First-principles data

We ran PET-OMAD-S (machine-learned potential) on Heusler LuPd2Sn and found that its formation enthalpy is -0.89 eV atom⁻¹.
When Ge2STe in R3m (+1% biaxial strain in the (0001) plane, other dimensions held) is calculated with GLLB-SC (remark: doubtful), the harmonic average of the effective mass of holes over crystal directions is 0.172 m_e.
We ran GGA-PBEsol on Lu3PbC in Pm-3m and found that its cell volume per atom is 21.0 Å3/atom.
We ran GGA-PBEsol on Pd in Fm-3m (-3% biaxial strain in the (001) plane, other dimensions held) and found that its theoretical E_gap is 0.00 eV. In the lab, unstrained Pd (Fm-3m) shows a band gap of 0 eV (a metal, no gap).
When Li2O in Fm-3m (at 2.5 GPa) is calculated with PBE0@PBE, the theoretical minimum direct energy gap is 8.016 eV.
When greenockite (cadmium sulfide) (at 2 GPa) is calculated with GGA-PBE, the cell volume per atom is 25.6 Å3/atom. Experimentally, CdS (P63mc) at ambient pressure has a volume of 25.12 Å³/atom (diffraction).
We ran GGA-PBEsol on zircon (ZrSiO4) and found that its cell volume per atom is 10.9 Å3/atom. Experimentally, it has a volume of 10.95 Å³/atom (diffraction).
When HfSiC2 in P3m1, No. 156 (+1.6% equibiaxial strain in (0001), other strain components zero) is calculated with revPBE, the theoretical E_gap is 1.39 eV.
We ran PET-OMAD-S (machine-learned potential) on D022 TiAl3 in I4/mmm (at 3 GPa) and found that its incompressibility is 114 GPa. In experiments on TiAl3 (I4/mmm) at ambient pressure, the bulk modulus is 97 GPa (ultrasonic pulse echo).
We ran PET-MAD-S 1.6 (machine-learned potential) on TaVN in P3m1, No. 156 and found that its C44 is 56.55 GPa, its Poisson's ratio νH in the Hill approximation is 0.337, its vL (polycrystal) is 5.612 km s⁻¹, its aggregate shear-wave velocity VS is 2.781 km s⁻¹ and its ΘD (elastic) is 407.4 K.
When InAlP2 in P-4m2, No. 115 (under biaxial strain of +0.8% in the (100) plane) is calculated with PBE+D3(BJ), the harmonic average of the effective mass of holes over crystal directions is 0.260 m_e, the strain energy is 1.367 meV per atom and the mean biaxial stress (tension positive) is 1.174 GPa.
We ran GGA-PBEsol on Heusler ScNi2Sn in Fm-3m (remark: without LO-TO splitting) and found that its ω_max(Γ) is 248 1/cm.
We ran r²SCAN on rock-salt LaS in Fm-3m (at 0.5 GPa) and found that its DOS within ~0.2 eV of EF is 0.546 states/eV per atom, its ⟨vF⟩ is 7.321 10⁵ m/s, its free-carrier plasma energy averaged over all directions is 5.859 eV and its ρ0λ averaged over transport directions is 11.23 10⁻¹⁶ Ω m².
We ran GGA-PBEsol on alpha-ThSi2-type calcium disilicide and found that its mass density is 2.660 g cm⁻³, its mean distance to the closest neighbouring atom is 2.548 Å, its unit cell dimension a is 4.223 Å, its lattice parameter c is 13.48 Å and its average distance from the Ca site to its 12 nearest neighbors is 3.154 Å. As measured, CaSi2 (I41/amd) has a density of 2.58 g/cm³ (α-ThSi2 type, high-pressure high-temperature synthesised form, X-ray diffraction) and a = 4.283, c = 13.52 Å.
When Li3Ga2 in R-3m, No. 166 is calculated with GGA-PBE, the DOS within ~0.2 eV of EF is 0.182 states/eV per atom.
We ran GGA-PBEsol on HfNi2Ga in Fm-3m (on the lattice of TaNi2Ga) and found that its mean distance to the closest neighbouring atom is 2.557 Å and its average distance from the Hf site to its 8 nearest neighbors is 2.557 Å.
When hexagonal zinc sulfide ([0001] axis strained uniaxially by +1.6%) is calculated with GGA-PBE, the cell volume per atom is 20.4 Å3/atom. Experiment gives unstrained ZnS (P63mc) a volume of 19.81 Å³/atom (diffraction).
When tungsten phosphide (WP) in I4_1md, No. 109 is calculated with PET-OMAD-S (machine-learned potential) (remark: without LO-TO splitting), the ω_max(Γ) is 430 1/cm.
When V3W in Fm-3m, No. 225 is calculated with PET-OMAD-S (machine-learned potential), the aggregate shear-wave velocity VS is 1.731 km s⁻¹ and the ΘD (elastic) is 245.2 K.
We ran GGA-PBEsol on rutile osmium dioxide (at 7.5 GPa) (remark: without LO-TO splitting) and found that its ω_max(Γ) is 779 1/cm. As measured, OsO2 (P42/mnm) at ambient pressure has a highest zone-centre phonon of 725 cm⁻¹ (single crystal, 295 K, Raman).
We ran PET-OMat-S (machine-learned potential) on CaAu5 in F-43m, No. 216 and found that its cell volume per atom is 20.2 Å3/atom.
We ran GGA-PBEsol on A15 V3Sn in Pm-3n, No. 223 and found that its DOS within ~0.2 eV of EF is 1.450 states/eV per atom, its GH is 9.68 GPa, its polycrystalline Young's modulus (Hill) is 28.53 GPa, its C11 is 217.6 GPa, its C12 is 160.3 GPa and its C44 is 3.70 GPa.
We ran GGA-PBEsol on TiTaRuAl in P4mm, No. 99 and found that its unit cell dimension a is 2.939 Å, its lattice parameter c is 7.238 Å, its mass density is 9.478 g cm⁻³ and its mean distance to the closest neighbouring atom is 2.688 Å.
When zinc-blende ZnSe is calculated with AM05+U, the cell volume per atom is 21.7 Å3/atom. As measured, ZnSe (F-43m) has a volume of 22.76 Å³/atom (diffraction).
We ran r²SCAN on hcp zinc (under biaxial strain of +3% in the (11-20) plane) and found that its theoretical E_gap is 0.00 eV. When unstrained Zn (P63/mmc) is measured, the band gap is 0 eV (a metal, no gap).
When LaScInN3 in I4mm is calculated with r²SCAN (remark: doubtful: it includes the strain energy of another functional's geometry), the formation enthalpy is -1.12 eV atom⁻¹.
When D03 Cu3Al (at 10 GPa) is calculated with PET-MAD-S 1.6 (machine-learned potential), the cell volume per atom is 11.3 Å3/atom.
We ran GGA-PBE on B2 IrAl and found that its cell volume per atom is 13.7 Å3/atom.
We ran r²SCAN on dhcp silver (P63/mmc symmetry prior to optimization) (remark: doubtful) and found that its ⟨vF⟩ is 14.40 10⁵ m/s.
We ran GGA-PBEsol on rock-salt TaC in Fm-3m (+1.6% biaxial strain in the (001) plane, other dimensions held) and found that its DOS within ~0.2 eV of EF is 0.324 states/eV per atom, its ⟨vF⟩ is 9.370 10⁵ m/s, its free-carrier plasma energy averaged over all directions is 8.129 eV, its unscreened plasma energy in the basal plane is 8.114 eV, its intraband plasma energy for polarisation parallel to the c axis is 8.160 eV and its ρ0λ averaged over transport directions is 7.056 10⁻¹⁶ Ω m². Experiment gives unstrained TaC (Fm-3m) a plasma energy of 7.9 eV (fit to optical phase data).
We ran r²SCAN on WC-type zirconium monotelluride ([0001] axis strained uniaxially by -2.4%) and found that its unit cell dimension a is 3.844 Å, its lattice parameter c is 3.776 Å, its mass density is 7.522 g cm⁻³, its mean distance to the closest neighbouring atom is 2.913 Å, its shortest Te–neighbor distance in the first coordination shell is 2.913 Å and its longest Te–neighbour distance in the first coordination sphere is 2.913 Å. In the lab, unstrained ZrTe (P-6m2) shows a = 3.763, c = 3.862 Å (diffraction).
We ran rSCAN on hexagonal close-packed ruthenium and found that its DOS within ~0.2 eV of EF is 0.765 states/eV per atom and its ⟨vF⟩ is 6.827 10⁵ m/s.